Simulation summary

poitevinite (H<sub>2</sub>CuSO<sub>5</sub>) was studied in SevenNet-l3i5+D3(BJ) (machine-learned potential), where its average volume per atom equals 10 Å^3/atom. In the lab, it shows a volume of 9.69 Å³/atom (100 K, diffraction).

CdHg<sub>3</sub>I<sub>2</sub>Br<sub>6</sub> (space group Pmm2) was studied in MACE-MPA-0+D3(BJ) (machine-learned potential), where its average volume per atom equals 35 Å^3/atom.